Simulation summary

1. ReMoO6 (P4/mmm): PET-MAD-S 1.6 (machine-learned potential) C44 65.27 GPa
2. GaInO3 (R-3c): DFT-PBE directional harmonic mean hole mass ⟨1/mh*⟩⁻¹ 1.352 m_0
3. SrFeSnBi (I4/mmm): DFT-PBE (remark: doubtful: it includes the strain energy of another functional's geometry) formation energy from the elements -0.1 eV atom⁻¹
4. Pt2TaTe8W (P2/m): DFT-r2SCAN (remark: doubtful: it relaxed to a cell whose proportions differ from the given one's by over 8%) electronic density of states near the Fermi level (within about 0.4 eV) 0.527 states/eV per atom
5. Cr2Na5Ni4O12 (P-1): PBE+U unit-cell edge length a 5.987 Å, cell length b 7.035 Å, c-axis lattice parameter 7.049 Å
6. Ag2Sc (I4/mmm), [110] axis strained uniaxially by +1%: r2SCAN+rVV10 electronic density of states near the Fermi level (within about 0.2 eV) 0.386 states/eV per atom
7. ordered Cd0.5Zn0.5O (P3m1), +3% biaxial strain parallel to (0001): DFT-PBE (remark: without LO-TO splitting) highest-frequency Γ mode without LO–TO splitting 484 1/cm
8. N5Sc4Y (C2/m), +2% biaxial strain in (001), no Poisson relaxation: PBE0 calculated bandgap energy 1.6 eV
9. ordered Cd0.75Zn0.25Se (P3m1), [11-20] axis strained uniaxially by +1.5%: PET-MAD-S 1.6 (machine-learned potential) cell volume per atom 27 Å^3/atom
10. CdHgTe2 (P3m1), at 4 GPa: DFT-PBEsol (remark: doubtful: the gap is so narrow that the bands may be crossed or inverted) calculated bandgap energy 0.0 eV
11. O4SiZr (I4_1/amd): DFT-PBEsol calculated bandgap energy 4.5 eV [lab value: band gap = 7.1 eV (estimate from synchrotron-excited luminescence spectra)]
12. ordered LiTa0.5Nb0.5O3 (C2/m), ε = +2.4% along [100], all other strain components zero: DFT-PBEsol (remark: doubtful) directional harmonic mean hole mass ⟨1/mh*⟩⁻¹ 1.587 m_0
13. K5VO4 (Pmmn): DFT-r2SCAN largest on-site spin moment 1.700 μB
14. ordered Sc0.8Al0.1In0.1N (P2/m), +4.5% biaxial strain parallel to (001): PET-MAD-S 1.6 (machine-learned potential) strain energy per atom 61.77 meV per atom, average in-plane stress (tensile positive) 18.28 GPa
15. Si7Sn5 (P3m1), +0.8% biaxial strain parallel to (10-10): GFN1-xTB (tight binding) cell volume per atom 26 Å^3/atom
16. GeHfO4 (P-4m2): rev-vdW-DF2 calculated min. direct gap 1.056 eV
17. PbSe5Zn4 (R3m): DFT-PBEsol electron band mass 0.89 m_0
18. SrSnO3 (Imma), at 7.5 GPa: MACE-MPA-0 (machine-learned potential) cell volume per atom 13 Å^3/atom [lab value: SrSnO3 (Pnma) at ambient pressure: volume = 13.13 Å³/atom (diffraction)]
19. AgIn (P-6m2), -1% biaxial strain in the (11-20) plane: DFT-PBEsol (remark: doubtful) strain energy per atom 1.230 meV per atom
20. Ge2MgSc (Amm2), -1.6% biaxial strain parallel to (001): PET-OMAD-S (machine-learned potential) strain energy per atom 5.173 meV per atom, average in-plane stress (tensile positive) -2.886 GPa
21. Ag5Li3 (P3m1): DFT-PBEsol calculated bandgap energy 0.0 eV
22. ordered Zr0.6Ti0.4N (C2/m), -4.5% biaxial strain parallel to (100): DFT-PBE cell volume per atom 11 Å^3/atom
23. Ag2AsO6Ta (R-3): DFT-PBE electron band mass 0.49 m_0
24. B2 CoFe (Pm-3m), +2% biaxial strain in the (001) plane: SevenNet-l3i5 (machine-learned potential) (remark: without LO-TO splitting) highest-frequency Γ mode without LO–TO splitting 176 1/cm
25. HfNbO7Y2 (Cm): DFT-PBE Nb-site bond length averaged over the 5 nearest neighbours 2.013 Å
26. AgCl6Cs2Sb (P4/mmm), P4/mmm configuration, 33% heteroatomic pairs: DFT-HSE06 (remark: doubtful: it includes the strain energy of another functional's geometry) relative energy E_rel (reference: Fm-3m ordering) 56.28 meV per atom
27. Cd2H4Ni (Cmmm): DFT-r2SCAN cell volume per atom 10 Å^3/atom
28. BaCrSTe (Pmm2): DFT-r2SCAN electronic density of states near the Fermi level (within about 0.2 eV) 0.252 states/eV per atom, spin polarization near the Fermi level 100 %, largest on-site spin moment 3.785 μB
29. cubic BaCl2: TPSS (remark: doubtful: it includes the strain energy of another functional's geometry) energy difference ΔE with respect to the Pnma phase -28.65 meV per atom
30. ordered CuCd0.5Zn0.5O2 (P4/mmm): DFT-PBEsol (remark: without LO-TO splitting) highest-frequency Γ mode without LO–TO splitting 564 1/cm
31. ordered InP0.5Sb0.5 (R3m): DFT-r2SCAN density of states at the Fermi energy 0.017 states/eV per atom
32. CSi9 (I-4): PET-OMat-S (machine-learned potential) (remark: without LO-TO splitting) highest-frequency Γ mode without LO–TO splitting 673 1/cm